| formula | symmetry | case | method | remark | result | observed |
|---|---|---|---|---|---|---|
| Cs₂PdIClBr₂ | Pm | - | GGA-PBEsol | - | mean atomic volume 40.8 Å³/atom | - |
| Cs2RbKCd4Sb4 | C2/m | - | DFT-LDA | - | calculated band gap 0.00 eV | - |
| BaCaGeS4 | P21/m | -3% uniaxial strain along [100] | GGA-PBEsol | - | hole effective mass mh* harmonically averaged over directions 0.635 m₀; E_strain 3.745 meV/atom; axial stress under uniaxial loading (tensile positive) -1.485 GPa | - |
| C5H13Cl3N2Zn | P21 | at 8 GPa | HSE06+D3 | - | cell length a 6.095 Å; b-axis length 7.421 Å; lattice parameter c 9.198 Å; crystallographic density Dx 2.247 g/cm³; avg. NN distance rNN 1.231 Å; min. N–1NN distance 1.019 Å | C5H13Cl3N2Zn (P21): a = 7.038, b = 8.117, c = 9.754 Å (293 K, X-ray diffraction, on the paper's own axes) |
| NbWS₄ | R3m | - | PBEsol+DMFT | - | largest persistent d-electron local moment in the paramagnet 0.209 μ_B; maximum equal-time d-shell moment 1.688 μ_B; quasi-particle mass in units of the bare band mass 1.130 | - |
| Ag2HfSO6 | Fm-3m | - | QSGW | - | calculated Eg (direct) 4.785 eV | - |
| Al₃NbO₇ | Pnma | - | GGA-PBEsol | doubtful | electron effective mass 2.62 m₀ | - |
| ZrCo5NiGe6 | Cmm2 | -1% biaxial strain in the (010) plane | MACE-MPA-0 (machine-learned potential) | - | E_strain 3.115 meV/atom; avg. in-plane stress (+ = tension) -3.803 GPa | - |
| AlInBi₄Se₈ | P2/m | - | GGA-PBEsol | doubtful: it relaxed to a cell whose proportions differ from the given one's by over 8% | density of states N(E) averaged over approximately EF ± 0.4 eV 0.402 states/eV per atom | - |
| ordered GaTe₀.₂₅S₀.₇₅ | Pm | +2.25% shear strain between [100] and [010] | SCAN | - | calculated Eg (direct) 1.459 eV | - |
| Li₂CdSiS₂Se₂ | Pc | - | SevenNet-l3i5 (machine-learned potential) | - | bulk modulus B0 36 GPa | - |
| MgNb₂S₄ | Imm2 | at 4 GPa | PBEsol+DMFT | - | largest persistent d-electron local moment in the paramagnet 0.085 μ_B; maximum equal-time d-shell moment 1.656 μ_B | - |
| SnPbGe₄Si₁₀ | Amm2 | -0.75% biaxial strain in the (010) plane | r²SCAN | - | hole effective mass mh* harmonically averaged over directions 0.159 m₀; E_strain 1.545 meV/atom; avg. in-plane stress (+ = tension) -1.407 GPa | - |
| InTe | Fm-3m | at 1.5 GPa | GGA-PBEsol | - | mean atomic volume 28.1 Å³/atom | InTe (Fm-3m) at ambient pressure: volume 29.22 Å³/atom (diffraction) |
| Mg₄La₄BiP₃O₂ | Amm2 | - | DFT-LDA | doubtful: it includes the strain energy of another functional's geometry | E_form -1.46 eV/atom | - |
| Nb2V3Mo | R-3m | -1% biaxial strain in the (0001) plane | r²SCAN | - | mean atomic volume 15.4 Å³/atom | - |